Calculated properties

With PBE, we obtain for Heusler Pd2HfAl a mean atomic volume of 16.6 A^3/atom.

Calculations on CuP2 [P21/c] with r2SCAN+D4 yield a mean atomic volume of 15.8 A^3/atom. Experiment gives it a volume of 16.14 Å³/atom (diffraction).

Calculations on SmBiW2O9 [Pnma, No. 62] with rev-vdW-DF2 yield a mean atomic volume of 14.2 A^3/atom. In experiments on it, the volume is 14.09 Å³/atom (293 K, diffraction).

Calculations on sillenite-type Bi12SiO20 with revPBE yield a mean atomic volume of 17.1 A^3/atom. Experiment gives it a volume of 15.63 Å³/atom (diffraction).

With PBE, we obtain for VCo3 [P63/mmc, No. 194] a mean atomic volume of 10.8 A^3/atom. Experiment gives VCo3 (P6/mmm) a volume of 11.21 Å³/atom (diffraction).

With r2SCAN+rVV10, we obtain for CeMoO4Cl [Pc, No. 7] a mean atomic volume of 15.5 A^3/atom. When it is measured, the volume is 15.71 Å³/atom (297 K, diffraction).

Calculations on YSi2 [P6/mmm, No. 191] with MS2 yield a mean atomic volume of 18.8 A^3/atom. In the lab, YSi2 (P6/mmm) shows a volume of 17.53 Å³/atom (diffraction).

Calculations on delafossite LaCuO2 [R-3m, No. 166] with rVV10 yield a mean atomic volume of 18.6 A^3/atom. In experiments on it, the volume is 18.10 Å³/atom (diffraction).

With PBEsol, we obtain for Tl2O [R-3m, No. 166] a mean atomic volume of 22.4 A^3/atom. In the lab, it shows a volume of 22.51 Å³/atom (diffraction).

With LDA, we obtain for BaMgF4 [Cmc21, No. 36] a mean atomic volume of 13.6 A^3/atom. In the lab, it shows a volume of 14.53 Å³/atom (250 K, diffraction).

Calculations on TaCl5 [C2/m, No. 12] with MACE-MPA-0 (a learned potential that was trained on PBE), at its own relaxed structure and not DFT's yield a mean atomic volume of 34.1 A^3/atom. Measurements on it find a volume of 26.38 Å³/atom (193 K, diffraction).

Calculations on Nb5Ga3 [I4/mcm] with r2SCAN+D4 yield a mean atomic volume of 16.7 A^3/atom. As measured, it has a volume of 16.78 Å³/atom (diffraction).

With HSE06, we obtain for alpha-BiB3O6 [C2, No. 5] a mean atomic volume of 11.8 A^3/atom. Experiment gives it a volume of 11.13 Å³/atom (diffraction).

With LAK, we obtain for pyrite-type PtSb2 [Pa-3] a mean atomic volume of 24.3 A^3/atom. Experimentally, it has a volume of 22.28 Å³/atom (diffraction).

With revPBE, we obtain for Ca3Ga3TaSi2O14 [P321] a mean atomic volume of 13.1 A^3/atom. When Ca3Ga3TaSi2O14 (P321) is measured, the volume is 12.34 Å³/atom (293 K, diffraction).

Calculations on chalcopyrite CuGaSe2 [I-42d] with BEEF-vdW yield a mean atomic volume of 23.3 A^3/atom. Measurements on it find a volume of 21.76 Å³/atom (293 K, diffraction).

With HSEsol, we obtain for LiNb3O8 [P21/c, No. 14] a mean atomic volume of 11.1 A^3/atom. Experimentally, it has a volume of 11.39 Å³/atom (diffraction).

With revPBE+D3, we obtain for matlockite-type BaClF a mean atomic volume of 23.6 A^3/atom. Experiment gives BaClF (P4/nmm) a volume of 23.25 Å³/atom (diffraction).

Calculations on CsCuS6 [P-1, No. 2] with RPBE (remark: it relaxed far from the starting structure) yield a mean atomic volume of 35.0 A^3/atom. As measured, it has a volume of 25.24 Å³/atom (diffraction).

With r²SCAN, we obtain for Ca2CuO3 [Immm, No. 71] a mean atomic volume of 12.4 A^3/atom. In the lab, it shows a volume of 12.56 Å³/atom (diffraction).

With BLYP, we obtain for Cu2ZnSiS4 [Pmn21] a mean atomic volume of 19.5 A^3/atom. Experimentally, it has a volume of 18.26 Å³/atom (296 K, diffraction).

Calculations on cubic Laves phase HfZn2 with optB86b-vdW yield a mean atomic volume of 16.1 A^3/atom. In the lab, it shows a volume of 16.34 Å³/atom (diffraction).

With SCAN, we obtain for trippkeite (CuAs2O4) a mean atomic volume of 14.7 A^3/atom. Experiment gives CuAs2O4 (P42/mbc) a volume of 14.69 Å³/atom (diffraction).

Calculations on RbOs2O6 [Fd-3m] with r2SCAN0 yield a mean atomic volume of 14.1 A^3/atom. In experiments on RbOs2O6 (Fd-3m), the volume is 14.37 Å³/atom (300 K, diffraction).

With HSE06, we obtain for face-centered cubic Au a mean atomic volume of 17.6 A^3/atom. When it is measured, the volume is 16.88 Å³/atom (293 K, diffraction).

With vdW-DF2, we obtain for pyrite-type SiP2 [Pa-3] a mean atomic volume of 17.3 A^3/atom. Measurements on it find a volume of 15.36 Å³/atom (diffraction).

With MS2, we obtain for H-phase Ti2CS a mean atomic volume of 12.4 A^3/atom. Experiment gives Ti2CS (P63/mmc) a volume of 12.49 Å³/atom (diffraction).

Calculations on hexagonal Ce3Al with HSE06+D3 yield a mean atomic volume of 27.5 A^3/atom. When it is measured, the volume is 29.27 Å³/atom (diffraction).

Calculations on B2 RuAl [Pm-3m, No. 221] with BLYP yield a mean atomic volume of 14.0 A^3/atom. Experiment gives it a volume of 13.39 Å³/atom (diffraction).

Calculations on 3R-ZrCl2 [R3m, No. 160] with PBEsol yield a mean atomic volume of 22.4 A^3/atom. Measurements on ZrCl2 (R3m) find a volume of 21.33 Å³/atom (diffraction).

Calculations on YNiAl [P-62m, No. 189] with BEEF-vdW yield a mean atomic volume of 18.4 A^3/atom.

Calculations on rock salt ZrN [Fm-3m, No. 225] with HSE06+D3 yield a mean atomic volume of 11.5 A^3/atom. When it is measured, the volume is 11.99 Å³/atom (diffraction).